Q: What does r2SCAN give for WSnO5 [Pmn2_1] (at a pressure of 9 GPa)?
A: The longest distance from Sn to its first shell of neighbours is 2.027 Å and the change in volume is -4.444 %.

Q: What does PET-OMat-S (machine-learned potential) give for 6H-ZnS [P63mc] (+0.8% biaxial strain in the (0001) plane)?
A: The energy relative to the unstrained cell is 1.191 meV/atom and the mean in-plane stress, positive in tension is 1.166 GPa.

Task: estimate the PBEsol result for Os2RbSe6 [Fd-3m].
Answer: calculated band gap 0.00 eV

Task: estimate the r2SCAN result for ZrCrN2 [P-3m1] (remark: not the ground state).
Answer: magnetic moment 0.62 μB per atom

Q: What does PET-OMat-S (machine-learned potential) give for V2ScAgO6 [P4/mmm]?
A: The bulk modulus is 180 GPa.

Task: estimate the PBE+U result for VLiOF3 [P2_1].
Answer: largest spin moment on one atom 1.080 μB

Q: What does PET-MAD-S 1.6 (machine-learned potential) give for ordered Ga0.5Al0.5N [P3m1] (uniaxial [11-20] strain of -2.25%, laterally clamped)?
A: The energy relative to the unstrained cell is 6.508 meV/atom and the uniaxial stress, positive in tension is -8.689 GPa.

Task: estimate the PBE+D3(BJ) result for 1T-HfSe2 [P-3m1] (+1% biaxial strain in the (0001) plane).
Answer: lattice constant a 3.753 Å, lattice constant c 6.042 Å, density 7.580 g/cm³, mean distance to the nearest neighbour 2.677 Å, shortest distance from Hf to its first shell of neighbours 2.677 Å and longest distance from Hf to its first shell of neighbours 2.677 Å
Measurements on unstrained HfSe2 (C6, P-3m1) find a = 3.733, c = 6.146 Å. Measurements on unstrained HfSe2 (P-3m1) find a density of 7.46 g/cm³.

Q: What does PBEsol give for LaB6 [Pm-3m] (on the lattice of YB6)?
A: The bulk modulus is 210 GPa.
In experiments on unstrained LaB6 (CaB6 type, Pm-3m), the bulk modulus is 164 GPa.

Task: estimate the r2SCAN result for galena (PbS) [Fm-3m].
Answer: calculated band gap 0.67 eV
Experiment gives it a band gap of 0.41 eV (powder, diffuse reflectance).

Q: What does vdW-DF-C09 give for MnBr2 [C2/m] (at a pressure of 1 GPa)?
A: The largest spin moment on one atom is 4.404 μB.
As measured, MnBr2 (CdI2 type, P-3m1) at ambient pressure has an ordered moment of 5 μB (for Mn).

Q: What does SevenNet-0 (machine-learned potential) give for SnGeO4 [Pnc2]?
A: The volume is 11.0 Å³ per atom.

Q: What does PBEsol give for Ta2ScLuO8 [P2] (remark: without LO-TO splitting)?
A: The highest zone-center phonon is 816 cm⁻¹.

Q: What does PET-OMat-S (machine-learned potential) give for MoZrK2O6 [P4/mmm] (remark: without LO-TO splitting)?
A: The highest zone-center phonon is 727 cm⁻¹.

Task: estimate the r2SCAN result for ordered Sn0.125Si0.375Ge0.5 [R3m] ((0001)-plane biaxial strain: -0.75%) (remark: doubtful: so small a gap may close between the k-points).
Answer: calculated band gap 0.09 eV

Q: What does LDA give for NiPd [Pm-3m]?
A: The density of states within about 0.2 eV of the Fermi level is 1.574 states/eV per atom, the mean Fermi velocity is 3.152 10⁵ m/s, the largest spin moment on one atom is 0.000 μB and the spin polarisation near the Fermi level is -53.68 %.